Calculated properties

[HSE06] FrLi₃S₂ in P-3m1, -1% biaxial strain in the (10-10) plane: calculated Eg^dir = 3.704 eV
[DSH] MgZnTe2 in R3m: calculated Eg^dir = 2.665 eV
[HISS] silica in C2, -1.6% biaxial strain in the (010) plane: calculated Eg^dir = 8.540 eV; vs lab value: unstrained SiO2 (P42/mnm): optical gap 8.75 eV (single crystal, 290 K, optical absorption threshold)
[MN12-SX] HgZnSe₂ in Cm: calculated Eg^dir = 0.830 eV
[DD-RSH-CAM] K₂CaIBr₃ in Cm, +2% uniaxial strain along [010]: calculated Eg^dir = 6.264 eV
[evGW0@r²SCAN] MgZnO₂ in P4/mmm, -0.5% uniaxial strain along [110]: calculated Eg^dir = 5.357 eV; vs lab value: MgZnO2 (alloy, P63mc): band gap 4.5 eV (film)
[PBEsol+D3(BJ)] BeZnSe₂ in I-42d: calculated Eg^dir = 2.410 eV
[r²SCAN+D3(BJ)-ATM] magnesium germanium phosphide in I-42d: calculated Eg^dir = 1.701 eV; vs lab value: MgGeP2 (sphalerite, F-43m): band gap 2.0 eV
[HISS] PNO₂F₆ in C2/m, at 1 GPa: calculated Eg^dir = 7.021 eV
[HSE06] Ga5Al3Sb8 in P3m1: calculated Eg^dir = 0.886 eV
[HSE06] Sn₂S₃Se in Ima2, -1% biaxial strain in the (001) plane: calculated Eg^dir = 1.560 eV
[GGA-PBEsol] BeHg₂ZnTe₄ in R3m (remark: doubtful: the gap is so narrow that the bands may be crossed or inverted): calculated Eg^dir = 0.039 eV